## Ba₆Zn₅Ga₅Si₂ (No. 187)
r2SCAN results
volume per atom: 28.0 A^3/atom

## Ag5Ni2Sb2O10 (C2/m)
r2SCAN results
formation energy: -0.90 eV/atom

## MnNi₃ (No. 166)
r2SCAN results
volume per atom: 11.2 A^3/atom
experiment: MnNi3 (Pm-3m): volume 11.60 Å³/atom (diffraction)

## kalistrontite (K₂Sr(SO₄)₂)
r2SCAN results
formation energy: -2.23 eV/atom

## Li₅GeN₃ (No. 20)
HSE06 results
calculated bandgap energy: 4.08 eV

## SrO2 (I4/mmm)
r2SCAN results
volume per atom: 13.9 A^3/atom
experiment: volume 13.76 Å³/atom (diffraction)

## Mn₅VO₈ (No. 2)
r2SCAN+U results
calculated smallest direct gap: 0.67 eV

## K₂NaIF₂ (No. 62)
r2SCAN results
volume per atom: 23.7 A^3/atom